BaPt4GaGe in Cmmm by r2SCAN+rVV10 -> magnetization M 0.00 μB per atom
Ga4SnS7 in Pc by r2SCAN meta-GGA -> donor level depth EC − ED (hydrogenic model) 49.1 meV, aB* of a hydrogen-like donor 11.1 angstrom, static permittivity εs in the screened Coulomb potential of a point charge 13.1
La2Pd6Zn in P-3m1 by r2SCAN meta-GGA -> bulk modulus 115 GPa
Na2UTe2O10 in C2/m by r2SCAN+rVV10 -> density 5.69 g cm⁻³, signed distance to the hull of all other phases (positive above) 36 meV atom⁻¹, cohesive energy Ec 4.69 eV/atom
AlSb in F-43m, (110) surface, against: CdTe by r2SCAN+rVV10 -> E_vac − E_VBM (semilocal DFT) 5.02 eV, electron affinity (semilocal DFT) 3.63 eV; vs expt.: ionisation energy = 5.22 eV (single crystal, (110) face, 2e+17 carriers per cm³, 300 K, p-type, photoemission threshold), electron affinity = 3.6 eV ((110) face, photoelectric threshold minus the band gap)
Rh4SiAs3(10-1) surface in Pm by r2SCAN meta-GGA -> E_surf 1.25 J/m^2
BaY2S4 in Pnma by r2SCAN meta-GGA -> magnetization M 0.00 μB per atom
ordered Mg0.25Cd0.75Te in P-43m, P at an interstitial site (P_i) by the study of a defect (r2SCAN+rVV10, against HSE06's band edges, with one trapped carrier's self-interaction removed) -> defect formation enthalpy at mid-gap EF under the growth conditions most favourable to the defect 2.46 eV, midgap interstitial formation energy E_form relative to the elemental phase 2.46 eV